Calculated properties

Compound; Symmetry; System; Functional; Remark; Result; lab value
SnGeSTe; R3m; -; PET-OMat-S (machine-learned potential); -; volume 27.2 Å³ per atom; -
TaReS2Se2; P3m1; -; SevenNet-l3i5 (machine-learned potential); doubtful: it includes the strain energy of another functional's geometry; formation energy -0.53 eV per atom; -
KHgAs; P6₃/mmc; -; DFT (LDA); -; volume 26.4 Å³ per atom; volume = 29.24 Å³/atom (diffraction)
IrPtGeSi; Pm; +3% (001) biaxial strain, out-of-plane dimension fixed; LAK; -; density of states within about 0.2 eV of the Fermi level 0.157 states/eV per atom; -
Au₃La; P4/mmm; -; DFT (PBEsol); -; volume 21.5 Å³ per atom; -
ZnHgSTe; Pmm2; -; DFT (r2SCAN); -; volume 27.0 Å³ per atom; -
MgSnO₂; Imma; under an applied pressure of 2 GPa; rev-vdW-DF2; -; volume 16.4 Å³ per atom; -
Mo₄SSe₇; Pm; (001)-plane biaxial strain: +3%; r2SCAN+D3(BJ); -; "longest distance from S to its first shell of neighbours 2.438 Å; strain normal to the (001) plane -1.254 %"; -
MgSnO₃ (magnesium metastannate); R32; under an applied pressure of 5 GPa; HSE06@PBE; -; computed band gap 4.28 eV; MgSnO3 (phase not stated): optical gap = 3.38 eV (film, direct allowed, spray-deposited from 1:1 Mg:Sn solution, annealed at 500 C, Tauc plot)
Ca2Pb3Si3; P-4m2; -; DFT (PBEsol); -; formation energy -0.07 eV per atom; -
Ce₂NAs; P3m1; -; SevenNet-l3i5 (machine-learned potential); -; volume 24.9 Å³ per atom; -
InZrCN; P4/mmm; -; PW91; -; "density of states within about 0.2 eV of the Fermi level 0.210 states/eV per atom; mean Fermi velocity 7.337 10⁵ m/s"; -
SnGe; C2/m; -; DFT (PBEsol); -; formation energy 0.08 eV per atom; -
Bi₂SeTe₂; R3m; -; PET-OMat-S (machine-learned potential); doubtful: it includes the strain energy of another functional's geometry; formation energy -0.25 eV per atom; Bi2SeTe2 (R-3m): formation enthalpy = -101.6 kJ/mol (powder, 298 K, EMF of concentration cells)
B2 AlRu; Pm3̄m; -; DFT (PBEsol); -; elastic constant C44 136.8 GPa; -
K₂Sb₂Al₂O₇; P3̄m1; strained +2.4% in shear between [11̄00] and [0001]; PET-MAD-S 1.6 (machine-learned potential); -; "energy relative to the unstrained cell 0.291 meV/atom; shear stress 0.239 GPa"; -
MoTe2; Pnnm; -; DFT (PBEsol); -; formation energy -0.15 eV per atom; MoTe2 (P21/m): formation enthalpy = -84 kJ/mol, or -0.2902 eV/atom (powder, 298.15 K, quoted from O'Hare and Hope)
FeCl2; R-3m; +1.5% biaxial strain in the (0001) plane; vdW-DF2; -; "density of states within about 0.2 eV of the Fermi level 1.182 states/eV per atom; mean Fermi velocity 0.975 10⁵ m/s; spin polarisation near the Fermi level -100 %; largest spin moment on one atom 3.572 μB"; unstrained FeCl2 (R-3m): ordered moment = 4.2 μB (for Fe, 4.2 K)
rock salt sodium fluoride; Fm3̄m; -; DFT (PBEsol); -; "mean electronic relative permittivity 1.883; long-wavelength refractive index (mean over directions) 1.372; birefringence (extraordinary less ordinary index) 0.000"; electronic permittivity = 1.74 (NaCl structure, square of refractive index), refractive index = 1.32 (average index)
Ag₂Se (silver selenide); Cmce; -; DFT (PBEsol); -; density of states within about 0.2 eV of the Fermi level 0.087 states/eV per atom; -
Hf2ZrS6; -; sheet; HSEsol; -; electron affinity 5.05 eV; -
InCuSn₂; Pmma; -; RPBE; -; formation energy 0.11 eV per atom; -
CdZnO2; P-4m2; -; DFT (PBE); -; "density 6.047 g/cm³; mean distance to the nearest neighbour 2.063 Å; lattice constant a 3.412 Å; lattice constant c 4.948 Å; mean distance from the Cd site to its 4 nearest neighbours 2.209 Å"; -
vulcanite copper monotelluride; Pmmn; -; rev-vdW-DF2; -; bulk modulus 29 GPa; -